The (11-20) surface of HfSi (P63/mmc) (7.5 Å film) was studied in DFT-PBE (remark: doubtful), where its average DOS within approximately ±0.2 eV of the Fermi level equals 0.416 states/eV per atom. A neutral ruthenium-on-antimony antisite defect (Ru_Sb) in half-Heusler TaRuSb (24-atom cell) was studied in DFT-PBE (remark: doubtful: the moment doesn't fit the electron count, so bands are partly filled on this k-mesh), where its total spin magnetic moment of the cell equals 0.785 μB and its largest atomic spin magnetic moment equals 0.273 μB. Within DFT-PBE, carbon-site phosphorus (P_C) (next to 2 Mo and 4 W) in orthorhombic WMoC (P2₁2₁2) (12.5% P) (remark: doubtful: the average over energy may be far from the value at the Fermi level itself, and can even change the other way) is found to have an average DOS within approximately ±0.4 eV of the Fermi level of 0.562 states/eV per atom. Measurements on SnS (Pnma) find an ionisation energy of 4.71 eV (single crystal, 300 K, XPS). The (110) facet of orthorhombic SnS (Pnma) (7.5 Å film) was studied in DFT (LDA), where its valence band maximum below the vacuum level equals 5.37 eV. The neutral rhodium vacancy (V_Rh) in rhombohedral RhF₃ (R-3c) (32-atom cell, Rh-rich) was studied in MACE-MPA-0 (machine-learned potential), where its energy of formation equals 3.27 eV. Within DFT-PBE, the (010) facet of orthorhombic HfGeO₄ (Cmmm) (10.0 Å film) is found to have a valence band maximum below the vacuum level of 6.94 eV. Within DFT-r2SCAN, phosphorus-site silicon (Si_P) (next to 2 P) in monoclinic HgP₄ (P2₁/c) (1 in 24) is found to have an energy of substitution of 0.63 eV. In the lab, bulk SnSe (orthorhombic distorted rock salt) shows a band gap of 0.9 eV (300 K, indirect). The (001) facet of rocksalt SnSe (Fm-3m) (9.0 Å film) was studied in DFT-PBE, where its theoretical band gap equals 0.35 eV. A 2D sheet of hexagonal HfS₂ (P6₃/mmc) (2 layers) was studied in rVV10, where its electron affinity equals 5.99 eV. Within MACE-MPA-0 (machine-learned potential), the (010) surface of β-Ga2Se3 (Cc) (11.7 Å film) is found to have a specific surface energy of 0.27 J/m². Within DFT-PBE, nickel-site copper (Cu_Ni) (site 6 of 6) in orthorhombic Ti₂TaNi₆Pt₃ (Pmm2) (8.33% Cu) is found to have an average DOS within approximately ±0.4 eV of the Fermi level of 0.688 states/eV per atom. Within DFT-PBEsol, molybdenum-site tantalum (Ta_Mo) in cubic TiMo (Pm-3m) (1 in 16) is found to have an a-axis length of 3.133 Å, an average bond length at the dopant site (8 nearest neighbors) of 2.770 Å and a change in cell volume per atom of 0.699 %. Experimentally, SnO2 (P42/mnm) has a transverse speed of sound of 3.81 km/s. Experimentally, SnO2 (rutile, P42/mnm) has a Poisson's ratio of 0.294 (298 K, Hill average from single-crystal constants, ultrasonic pulse), a longitudinal speed of sound of 7.062 km/s (298 K, Hill average from single-crystal constants, ultrasonic pulse) and a Debye temperature of 563 K. Within DFT-r2SCAN, anatase-type SnO₂ is found to have a C44 of 40.61 GPa, a Poisson's ratio from the Hill-averaged bulk and shear moduli of 0.349, a longitudinal sound velocity vl (polycrystalline) of 6.253 km s⁻¹, a polycrystalline transverse sound velocity of 3.008 km s⁻¹ and a Debye temperature from elastic constants of 421.8 K. Within DFT-PBE, monoclinic Zn₇Hg₂S₃Te₆ (Cm) is found to have a formation energy per atom of -0.44 eV per atom. Within DFT-PBEsol, the (010) facet of monoclinic HfTiSi₂ (P2₁/m) (3.7 Å film) is found to have an avg. NN distance rNN of 2.523 Å, a z_max − z_min of the slab's atomic positions of 2.124 Å and a smallest interatomic separation of 2.398 Å. Within HSE06@PBE, the (11-20) facet of rhombohedral BiAlO₃ (R3c) (8.0 Å film) is found to have a theoretical band gap of 3.26 eV. Within MACE-MPA-0 (machine-learned potential), nitrogen-site phosphorus (P_N) (site 2 of 2) in monoclinic Hf₅C₂N₃ (C2/m) (1 in 9) is found to have an energy of substitution of 2.52 eV. Within B3LYP, monoclinic Li₂H₂SO₅ (P2₁) is found to have a theoretical band gap of 8.02 eV. Molybdenum-site tantalum (Ta_Mo) in hexagonal TiMoSe₄ (P-6m2) (1 in 4) was studied in rev-vdW-DF2, where its average DOS within approximately ±0.4 eV of the Fermi level equals 0.467 states/eV per atom. Within DFT-PBE, a neutral Al vacancy (site 2 of 4) in GaAl4As4Sb (Cm) (30-atom cell) (remark: doubtful) is found to have a total spin magnetic moment of the cell of 0.333 μB and a largest atomic spin magnetic moment of 0.051 μB. A 2D sheet of GaTe was studied in DFT (LDA), where its valence band maximum below the vacuum level equals 5.05 eV. Within DFT-PBE, the (001) facet of B27 TiSi (10.0 Å film) is found to have a work function Φ of 4.08 eV. A neutral Si-on-C antisite in CSi7 (Amm2) (32-atom cell) was studied in GFN1-xTB (tight binding), where its average DOS within approximately ±0.4 eV of the Fermi level equals 0.151 states/eV per atom. trigonal InGaAsSb (P3m1) was studied in PET-OMat-S (machine-learned potential), where its volume equals 30.2 Å³/atom.